Calculated properties

## SmPd2Ga3 (P6/mmm)
r2SCAN results
volume: 18 Å³/atom

## dicalcium stannate (Pbam), (111) surface
r2SCAN+rVV10 results
surface energy: 1.3 J/m2

## Ag2HgSiTe2Se2 (C2)
HSE06 results
calculated band gap: 1.2 eV

## La2Ni5Cu12 (R-3m)
r2SCAN results
shear modulus: 57 GPa
Young's modulus: 149 GPa

## indium(II) sulfide (P6_3/mmc)
AMSET without the carriers' screening of phonons (r2SCAN's bands fitted to HSE06's, with spin-orbit coupling) results
share of polar phonons in the pure crystal's scattering of holes at 600 K: 92 %
ratio of the best axis's peak power factor with holes at 600 K by AMSET to the worst axis's at that doping: 4.8
peak power factor with holes at 600 K by AMSET along the best axis: 14.6 μW/(cm K²)
conductivity with 10¹⁹ holes per cm³ at 600 K by AMSET: 30 S/cm
mobility with 10¹⁹ holes per cm³ at 600 K by AMSET: 19 cm²/(V s)

## Nb5Bi (P42/mmc)
r2SCAN results
density: 9.81 g/cm³
energy above competing phases: -15 meV/atom
cohesive energy: 5.79 eV/atom
states at Fermi level: 0.67 per eV per atom

## LiSr3Ti5Ta3O21 (Cmc21)
HSE06 results
calculated least direct gap: 4.00 eV

## Zr6ON2 (Pnnm)
anisotropic Eliashberg theory in r2SCAN results
superconducting temperature by anisotropic Eliashberg theory in r2SCAN: 5.0 K

## InGa2N3 (Cmc2_1)
strained cells' levels (r2SCAN, without spin-orbit coupling) results
electrons' deformation potential: 4.9 eV

## Zr6Sn2O (P4/mnc)
r2SCAN results
bulk modulus: 123 GPa

## Ag2GeTe3 (Cmc21)
HSE06+D3 results
calculated least direct gap: 0.85 eV
density: 6.25 g/cm³
energy above competing phases: 51 meV/atom

## Ga2TiO5 (Pnma)
r2SCAN results
electronic permittivity by r2SCAN: 5.01

## ScMnGe (P-62m)
r2SCAN results
volume: 17 Å³/atom

## BaSrZrSnO6 (F-43m)
r2SCAN+rVV10 results
volume: 14 Å³/atom

## ordered Ba0.5Ca0.5Cd2 (P6/mmm)
isotropic Eliashberg theory in PBEsol results
superconducting temperature by isotropic Eliashberg theory: 1.0 K

## orthorhombic perovskite yttrium orthoscandate
an optimally tuned hybrid with spin-orbit coupling results
calculated band gap: 7.1 eV
lab value: YScO3 (phase not stated): band gap = 5.8 eV (film, co-sputtered on Ge)

## zinc orthosilicate (R-3)
r2SCAN with independent particles and HSE06's gap results
Abbe number: 53.0
spread of the onset of absorption between polarisations: 0.08 eV
electronic permittivity by independent particles: 2.78
limiting solar efficiency of a film 500 nm thick: 0.0 %
absorption coefficient at 589 nm: 0.00 per μm

## Mn2SnS4 (Pnma)
r2SCAN results
density: 3.94 g/cm³
energy above competing phases: 46 meV/atom
cohesive energy: 3.88 eV/atom
lab value: Mn2SnS4 (tetragonal): density = 4.15 g/cm³ (calculated from X-ray cell)

## ZnAl2GeN4 (I-42m)
r2SCAN results
volume: 11 Å³/atom

## AcRh2Sn2 (P4/nmm), (101) surface
r2SCAN results
work function: 3.2 eV

## InAl2N3 (Cmc2_1)
HSEsol results
volume: 12 Å³/atom

## Ni4Ta2O9 (P-3c1)
r2SCAN+U results
remark: without scattering by spins
lattice thermal conductivity along a at 600 K by the Boltzmann equation in r2SCAN+U: 4.04 W/(m K)
lattice thermal conductivity along b at 600 K by the Boltzmann equation in r2SCAN+U: 4.04 W/(m K)
lattice thermal conductivity along c at 600 K by the Boltzmann equation in r2SCAN+U: 3.87 W/(m K)
lattice thermal conductivity in its best direction at 600 K by the Boltzmann equation in r2SCAN+U: 4.04 W/(m K)
mean lattice thermal conductivity with one isotope of each element at 600 K by the Boltzmann equation in r2SCAN+U: 4.00 W/(m K)

## BaAu2P4 (Fddd)
strained cells' levels (r2SCAN, without spin-orbit coupling) results
holes' deformation potential: 1.3 eV

## Gd2MgNi2 (P4/mbm)
r2SCAN results
volume: 20 Å³/atom

## Li4Ca3Si2N6 (C2/m)
Boltzmann equation in the hybrid HSE06 results
share of the lattice thermal conductivity that is tunnelling between modes at 300 K by the Boltzmann equation in HSE06: 11.32 %
ratio of the best direction's lattice thermal conductivity to the worst's at 300 K by the Boltzmann equation in HSE06: 1.31
lattice thermal conductivity in its worst direction at 300 K by the Boltzmann equation in HSE06: 3.82 W/(m K)
mean width of the phonons, as a share of their frequency, at 300 K by the Boltzmann equation in HSE06: 2.32 %
mean lattice thermal conductivity in HSE06 at 300 K: 4.32 W/(m K)

## Ca2BN (Pnma), temperature: 300, grain: 20
Boltzmann equation in r2SCAN+rVV10 results
remark: without scattering by electrons; metallic, and in good metals electrons carry most of the heat; the lattice part leaves out scattering by electrons, so may be too high
mean lattice thermal conductivity at 300 K by the Boltzmann equation in r2SCAN: 3.24 W/(m K)
lattice thermal conductivity in its worst direction at 300 K by the Boltzmann equation in r2SCAN: 1.54 W/(m K)
ratio of the best direction's lattice thermal conductivity to the worst's at 300 K by the Boltzmann equation in r2SCAN: 3.60
mean lattice thermal conductivity in r2SCAN at 300 K in grains of 20 nm: 1.89 W/(m K)

## Hf6ON2 (P-31m)
r2SCAN, with independent particles results
film's extinction coefficient k at 365 nm: 1.95
film's refractive index n at 365 nm: 2.64

## Ba5Au4 (Cmce)
Meep, on r2SCAN results
wire-grid extinction ratio at 248 nm: 25.9 dB
wire-grid transmittance at 248 nm: 44 %

## magnesite (magnesium carbonate)
r2SCAN results
volume: 9 Å³/atom
lab value: volume = 9.31 Å³/atom (297 K, diffraction)

## elemental rhodium (Fm-3m)
r2SCAN+rVV10, with independent particles results
film's extinction coefficient k at 365 nm: 4.67
film's refractive index n at 365 nm: 1.56

## MgBe2N2 (P-3m1)
r2SCAN results
density: 3.09 g/cm³
energy above competing phases: -93 meV/atom
cohesive energy: 4.99 eV/atom

## Li2MgGeS4 (I-4)
Boltzmann equation in the hybrid HSE06 results
share of the lattice thermal conductivity that is tunnelling between modes at 300 K by the Boltzmann equation in HSE06: 1.00 %
ratio of the best direction's lattice thermal conductivity to the worst's at 300 K by the Boltzmann equation in HSE06: 1.25
lattice thermal conductivity in its worst direction at 300 K by the Boltzmann equation in HSE06: 9.91 W/(m K)
mean width of the phonons, as a share of their frequency, at 300 K by the Boltzmann equation in HSE06: 1.40 %
mean lattice thermal conductivity in HSE06 at 300 K: 10.7 W/(m K)